Computed values

Q: What does DFT (r2SCAN) give for orthorhombic TaPd6Cu5 [Pmmm]?
A: The elastic shear modulus is 70 GPa and the E is 188 GPa.

Task: estimate the r2SCAN+rVV10 result for tetragonal AgMgInSe3 [P-4] (elements: metals).
Answer: minimum site-exchange energy of two unlike atoms 0.27 eV

Task: estimate the DFT (r2SCAN) result for hexagonal Ir7Sn4B3 [P6_3/m].
Answer: net spin moment 0.00 Bohr magnetons per atom

Q: What does DFT (r2SCAN) give for tetragonal BaPd2GeAs [I4/mmm]?
A: The bulk elastic modulus is 82 GPa.

Task: estimate the DFT (r2SCAN) result for orthorhombic KPd5As3 [Cmcm].
Answer: ρ 7.83 g/cm³, E_hull (compound itself excluded from the hull) -19 meV atom⁻¹, crystal binding energy relative to isolated atoms 3.80 eV atom⁻¹ and D(EF) 0.44 per eV per atom

Q: What does hybrid DFT (HSE06) give for hexagonal Y3GaN2 [P6_3/mmc]?
A: The volume is 18.0 Å3/atom.

Q: What does r2SCAN+rVV10 give for Sr5Al2F16 [Ccce]?
A: The ρ is 4.09 g/cm³, the E_hull (compound itself excluded from the hull) is 1 meV atom⁻¹ and the crystal binding energy relative to isolated atoms is 5.54 eV atom⁻¹.

Q: What does DFT (r2SCAN) give for RbCeTe2 [R-3m]?
A: The volume is 40.7 Å3/atom.
When it is measured, the volume is 39.57 Å³/atom (diffraction).

Q: What does r2SCANh give for tetragonal Ba2ZnN2 [I4/mmm]?
A: The net spin moment is 0.00 Bohr magnetons per atom.

Task: estimate the DFT (r2SCAN) result for a (001)-oriented monoclinic Tl4ThTe4 surface [C2/m].
Answer: VBM depth below vacuum 4.59 eV

Task: estimate the DFT (r2SCAN) result for a neutral vacant Se site in rhombohedral NaBiSe2 [R-3m].
Answer: change in net magnetic moment per vacancy 0.00 Bohr magnetons

Task: estimate the DFT (r2SCAN) result for a (013)-oriented triclinic TlBi4Cu3W8O32 surface [P-1].
Answer: surface energy per unit area 0.41 J/m²

Task: estimate the r2SCAN+U result for monoclinic CaLaMnSbO6 [Pc].
Answer: bulk elastic modulus 147 GPa

Q: What does r2SCAN+rVV10 give for a (0001)-oriented rhombohedral BiSbTe2S surface [R3m]?
A: The surface energy per unit area is 0.16 J/m².

Task: estimate the HSE06+D3 result for trigonal Sn2Sb2Se5 [P-3m1].
Answer: enthalpy of formation -0.35 eV atom⁻¹
Measurements on Sn2Sb2Se5 (phase not stated) find a formation enthalpy of -338.6 kJ/mol (298 K, EMF).

Task: estimate the DFT (r2SCAN) result for tetragonal Mn6AlSi [P4/mmm].
Answer: minimum site-exchange energy of two unlike atoms 0.13 eV

Task: estimate the the study of adsorption in HSE06+D4 (starting from r2SCAN's structures) result for a (10-4)-oriented monoclinic Pd7Se2 surface [P2_1/c].
Answer: ΔE_O* (HSE06+D4) 2.15 eV

Task: estimate the DFT (r2SCAN) result for cubic W31Ru [Fm-3m].
Answer: ρ 18.99 g/cm³, E_hull (compound itself excluded from the hull) 30 meV atom⁻¹, crystal binding energy relative to isolated atoms 7.89 eV atom⁻¹ and D(EF) 0.52 per eV per atom

Q: What does hybrid DFT (HSE06) give for tetragonal ordered GaSb0.5P0.5 [P-4m2]?
A: The calculated E_gap is 0.86 eV.

Task: estimate the r2SCAN+rVV10 result for rhombohedral Al3O3N [R-3m].
Answer: bulk elastic modulus 237 GPa

Task: estimate the DFT (r2SCAN) result for hexagonal YPt2Zn3 [P6/mmm].
Answer: bulk elastic modulus 137 GPa

Q: What does r2SCAN+rVV10 give for orthorhombic Mg2SiSe4 [Pnma]?
A: The ρ is 4.04 g/cm³, the E_hull (compound itself excluded from the hull) is -27 meV atom⁻¹ and the crystal binding energy relative to isolated atoms is 3.83 eV atom⁻¹.

Q: What does DFT (r2SCAN) give for cubic quadruple perovskite LaMn7O12?
A: The maximum local moment m_max is 3.41 Bohr magnetons, the net magnetization is 1.57 T, the absolute value of the spin polarization at EF is 100 % and the E(lowest non-FM order) − E(FM) is 6 meV per magnetic atom.
In experiments on LaMn7O12 (C2/m), the ordered moment is 3.86 μB (for Mn, the largest, on the A-site manganese, at 1.5 K, by neutron diffraction, on a powder) and the net moment is 0.2 μB/atom (a remanent moment, at a low temperature, by magnetisation measurements, on a polycrystal).

Task: estimate the DFT (r2SCAN) result for a neutral vacant O site in monoclinic Ac2RuO6 [P2_1/c] (in the oxygen-rich limit).
Answer: defect formation energy 0.71 eV

Task: estimate the a search for surface states (r2SCAN) result for Ag3ZnF6 [P21/c] (face: (0 1 0)) (remark: may differ on a face or cut of like energy).
Answer: calculated total in-gap energy width of surface states 0.17 eV, calculated band gap narrowing due to occupied surface states 0.13 eV and calculated in-gap extent of unoccupied surface states below the bulk CBM 0.04 eV

Task: estimate the r2SCAN, from the Fermi surface result for rhombohedral Fe3Co3Si2 [R3m].
Answer: ⟨ωp⟩ 5.12 eV

Task: estimate the hybrid DFT (HSE06) result for SrNd2Al2O7 [I4/mmm].
Answer: enthalpy of formation -3.31 eV atom⁻¹

Q: What does r2SCAN, harmonic give for orthorhombic Y2Ga3Si [Pmm2]?
A: The softest optical mode frequency at the Γ point (r2SCAN, negative for an unstable mode) is 34 cm-1, the ω_max(Γ) (r2SCAN, no LO-TO splitting) is 382 cm-1, the minimum r2SCAN phonon frequency at cell-doubling zone-boundary points (negative if imaginary) is 37 cm-1, the softest unstable phonon frequency calculated with the r2SCAN functional (negative, or 0 if there is none) is 0 cm-1, the maximum phonon frequency (r2SCAN) is 382 cm-1 and the r2SCAN phonon frequency averaged over all modes is 174 cm-1.

Task: estimate the r2SCANh result for a neutral vacant O site in tetragonal MgFeCrO4 [P4_122] (in the oxygen-rich limit).
Answer: defect formation energy 5.34 eV

Q: What does DFT (r2SCAN) give for a (001)-oriented tetragonal ScMg2Ni surface [I4/mmm]?
A: The r2SCAN molecular adsorption energy of H2 is -0.12 eV.

Q: What does DFT (r2SCAN) give for a (101)-oriented orthorhombic Ho2CuS surface [Cmcm]?
A: The electron work function is 3.02 eV.

Task: estimate the the study of a defect (r2SCAN, against HSE06's band edges) result for interstitial Ni in Cu2Nb8O21 [C2/m].
Answer: formation energy of the defect with the Fermi level at mid-gap, under growth conditions that favour it 2.50 eV and midgap interstitial formation energy E_form relative to the elemental phase 1.30 eV